First-principles data

crystal & space group & system & experiment & theory & remark & result \\
\hline
Ba$_2$CrO$_4$ & Pnma, #62 & - & - & DFT (r2SCAN) & - & net magnetic moment μ 0.29 μ_B/atom \\
1T-TiSe2 & P-3m1 & - & - & DFT (LDA) & - & lowest zone-centre optic mode frequency (negative when imaginary) 144.2 cm-1 \\
NbP & I41md & +0.75% biaxial strain in the (001) plane & - & DFT-PBE & - & mean atomic volume 16.1 Å^3/atom \\
GeSSe & - & freestanding sheet, keeping the SnSSe lattice & - & DFT-PBEsol & - & average nearest-neighbor distance ⟨d$_{NN}$⟩ 2.543 angstrom; thickness between the outermost atoms 2.757 angstrom; mean Ge-site bond distance (CN = 6) 2.555 angstrom \\
AsNb & I4$_1$md, #109 & uniaxially strained by +3% along [100] & unstrained AsNb (I41md): band gap 0 eV (a metal, no gap) & DFT (r2SCAN) & - & calculated band gap 0.00 eV \\
In6Se5S & Cm & - & - & DFT (LDA) & - & calculated band gap 0.23 eV \\
HfO$_6$Sr$_2$Zr & I4/m, #87 & under biaxial strain of -2% in the (110) plane & - & BLYP & - & calculated band gap 3.95 eV \\
MnNbSi$_2$ & Pmn2$_1$, #31 & - & - & DFT (r2SCAN) & - & D(E) averaged from about 0.2 eV below to about 0.2 eV above E$_F$ 0.421 states/eV per atom; spin polarisation of the electronic states near the Fermi level -5.80 %; largest local spin magnetic moment μ$_{spin}$ 2.089 μ_B \\
PtRuGeSi & Pm & - & - & DFT-PBEsol & - & theoretical density 11.27 g/cm3; average nearest-neighbor distance ⟨d$_{NN}$⟩ 2.429 angstrom; unit-cell parameter a 5.692 angstrom; b 3.204 angstrom; c lattice constant 6.413 angstrom; β (conventional cell) 90.30 ° \\
InScAlN3 & Cm & - & - & DFT-PBE & - & m$_e$* 0.27 m_e \\
Hf2Ti3N5 & Immm & -1.6% biaxial strain in the (001) plane & - & DFT-PBEsol & - & D(E) averaged from about 0.2 eV below to about 0.2 eV above E$_F$ 0.347 states/eV per atom; ΔE vs. the undeformed cell 9.731 meV/atom; ⟨σ$_∥$⟩ (tension positive) -9.906 GPa \\
rhombohedral BaTiO3 & R3m & - & BaTiO3 (tetragonal, P4mm): smallest direct gap 3.13 eV (single crystal, 298 K, from k^2 extrapolation, optical absorption edge) & PBEsol0 & - & calculated minimum direct band gap 5.185 eV \\
Al$_2$CuTi & R3m, #160 & - & - & DFT-PBE & doubtful & mean Fermi velocity ⟨v$_F$⟩ 3.116 10⁵ m/s \\
rock-salt OZn & - & - & OZn (P63mc): volume 11.90 Å³/atom (298 K, diffraction) & DFT (LDA) & - & mean atomic volume 9.3 Å^3/atom \\
RuSi$_4$Ti & R-3m, #166 & - & - & DFT-PBEsol & - & theoretical density 4.728 g/cm3; average nearest-neighbor distance ⟨d$_{NN}$⟩ 2.465 angstrom; unit-cell parameter a 3.654 angstrom; c lattice constant 23.81 angstrom; mean Ti-site bond distance (CN = 8) 2.629 angstrom \\
TiSiO4 & F-43m & - & - & LDA+U & - & mean atomic volume 20.6 Å^3/atom \\
Ir$_3$Pt & Imm2, #44 & - & - & PW91 & - & D(E) averaged from about 0.2 eV below to about 0.2 eV above E$_F$ 1.397 states/eV per atom; mean Fermi velocity ⟨v$_F$⟩ 3.541 10⁵ m/s \\
C$_7$GePb$_2$Si$_6$ & P3m1, #156 & under biaxial strain of -3.6% in the (0001) plane & - & rev-vdW-DF2 & - & D(E) averaged from about 0.4 eV below to about 0.4 eV above E$_F$ 0.173 states/eV per atom; ΔE vs. the undeformed cell 40.12 meV/atom; ⟨σ$_∥$⟩ (tension positive) -12.90 GPa \\
Ag$_3$CoNi$_2$ & Cm, #8 & - & - & DFT-PBEsol & - & net magnetic moment μ 0.43 μ_B/atom \\
N$_6$Nb$_5$Ta & Cm, #8 & - & - & DFT-PBE & - & D(E) averaged from about 0.4 eV below to about 0.4 eV above E$_F$ 0.203 states/eV per atom \\
C$_3$NNb$_4$ & Pm-3m, #221 & - & - & DFT-PBE & - & theoretical density 7.854 g/cm3; average nearest-neighbor distance ⟨d$_{NN}$⟩ 2.234 angstrom; unit-cell parameter a 4.467 angstrom; mean Nb-site bond distance (CN = 6) 2.234 angstrom \\
Fe$_3$Pt$_2$Re$_3$ & Amm2, #38 & uniaxially strained by -4.5% along [001] & - & DFT-PBEsol & - & net magnetic moment μ 0.40 μ_B/atom \\
Ag$_2$CuSn & Pmn2$_1$, #31 & - & - & DFT-PBE & - & mean atomic volume 18.1 Å^3/atom \\
B$_8$Co$_3$Ta$_7$ & P6/mmm, #191 & - & - & DFT-PBE & - & net magnetic moment μ 0.01 μ_B/atom \\
Si$_2$VW & Pmc2$_1$, #26 & - & - & SevenNet-0 (machine-learned potential) & - & mean atomic volume 13.8 Å^3/atom \\
O$_6$Sr$_2$TiZr & I4/m, #87 & - & - & DFT-PBE & - & formation energy per atom -3.20 eV atom⁻¹ \\
K$_2$MnS$_2$ & Ibam, #72 & uniaxially strained by +1.6% along [100] & unstrained K2MnS2 (orthorhombic K2MnS2 type, Ibam): ordered moment 2.279 μB (single crystal, for Mn, 4 K, single-crystal neutron diffraction) & DFT (LDA) & - & directionally averaged hole effective mass (harmonic mean) 0.842 m_e; largest local spin magnetic moment μ$_{spin}$ 4.541 μ_B \\
DyLaNi2C4 & Amm2 & +2.4% biaxial strain in the (001) plane & - & DFT-PBEsol & - & D(E) averaged from about 0.2 eV below to about 0.2 eV above E$_F$ 0.979 states/eV per atom; spin polarisation of the electronic states near the Fermi level -70.12 %; largest local spin magnetic moment μ$_{spin}$ 4.690 μ_B; ΔE vs. the undeformed cell 11.43 meV/atom; ⟨σ$_∥$⟩ (tension positive) 5.851 GPa \\
CdHgTe$_3$Zn & Cm, #8 & - & - & MACE-MPA-0+D3(BJ) (machine-learned potential) & - & bulk modulus 44 GPa \\
wurtzite GaN & P6$_3$mc, #186 & (11-20)-plane biaxial strain: +3%, cell clamped out of plane & unstrained GaN (P63mc): highest zone-centre phonon 692 cm⁻¹ (300 K, inelastic x-ray scattering) & DFT-PBEsol & without LO-TO splitting & highest phonon wavenumber at q = 0 (without LO–TO splitting) 623 cm-1 \\
Ga$_4$La$_2$NiPd & Amm2, #38 & - & - & revPBE & - & mean atomic volume 21.5 Å^3/atom \\
CSi & P-6m2, #187 & - & CSi (R3m): volume 10.36 Å³/atom (diffraction) & GFN1-xTB (tight binding) & - & mean atomic volume 16.0 Å^3/atom \\